Compound  Symmetry  experimental value  Functional  Bulk modulus [GPa]
B2 thorium monoarsenide  -  ThAs (phase not stated): bulk modulus 118 GPa  r²SCAN  101
LaThIr6B4  P6/mmm  -  PBEsol  262
α′-gallium(III) sulfide  Cc  bulk modulus 49 GPa (powder, high-pressure X-ray diffraction data of Lai et al.)  r²SCAN+rVV10  42
Al3InSb2As2  Cmm2  -  PBE+D3  57